{"compound": "rutile CrO2", "space_group": "P4_2/mnm", "system": "-2.4% biaxial strain in the (110) plane", "method": "PET-OMat-S (machine-learned potential)", "strain energy [meV per atom]": 20.12, "mean biaxial stress (tension positive) [GPa]": -14.29}
{"compound": "PdSe", "space_group": "Fm-3m", "method": "SevenNet-l3i5 (machine-learned potential)", "volume per atom [A^3/atom]": 19, "measured": "PdSe (P42/mbc): volume 19.50 Å³/atom (153 K, diffraction)"}
{"compound": "Fe4N", "space_group": "P-43m", "method": "LDA", "ΔEf [eV/atom]": 0.0, "measured": "formation enthalpy -11.1 kJ/mol (cubic, 298 K)"}
{"compound": "Cu4GeP10", "space_group": "R3m", "method": "PBEsol", "volume per atom [A^3/atom]": 17}